First-principles data

DFT (r2SCAN) gives thortveitite-type Sc₂Si₂O₇ (under biaxial strain of +1.5% in the (100) plane) a lowest zone-center optical phonon frequency (negative if imaginary) of 140.9 cm-1, an average high-frequency dielectric constant of 3.331 and a zero-frequency electronic refractive index (directional average) of 1.825. As measured, unstrained Sc2Si2O7 (thortveitite, C2/m) has a refractive index of 1.793 (single crystal, at 589 nm, middle principal value).
r²SCAN+rVV10 gives L12 FePd₃ (at 7.5 GPa) a magnetization M of 1.1 μ_B/atom. Measurements on FePd3 (Pm-3m) at ambient pressure find a saturation moment per atom of 1.09 μB (experimental moment per formula unit).
DFT-PBEsol gives AgCu₂AuSn₂ (I4mm) an elastic constant C33 of 181.4 GPa, an elastic constant C44 of 20.24 GPa, a ν (Hill average) of 0.370, a polycrystalline longitudinal sound velocity of 3.640 km s⁻¹, an aggregate shear-wave velocity VS of 1.652 km s⁻¹ and a Debye temperature from elastic constants of 212.5 K.
OFR2 gives AuAs (Imma) a mean atomic volume of 20 Å³/atom.
DFT (r2SCAN) predicts that CsRbNaAlH₆ (F4̄3m) (remark: without LO-TO splitting) has an ω_max(Γ) of 1467 cm-1.
hybrid DFT (HSE06) predicts that Au₂In (I4/mmm) has a DOS within ~0.2 eV of EF of 0.297 states/eV per atom and an average Fermi velocity of 12.52 10⁵ m/s.
DFT-PBEsol gives Rb₂CaCd₂O₄ (C2/m) an enthalpy of formation of -1.5 eV atom⁻¹.
RPA@r²SCAN gives NaCl-type CsI an enthalpy of formation of -1.9 eV atom⁻¹. When CsI (Pm-3m) is measured, the formation enthalpy is -1.75 eV/atom (298 K).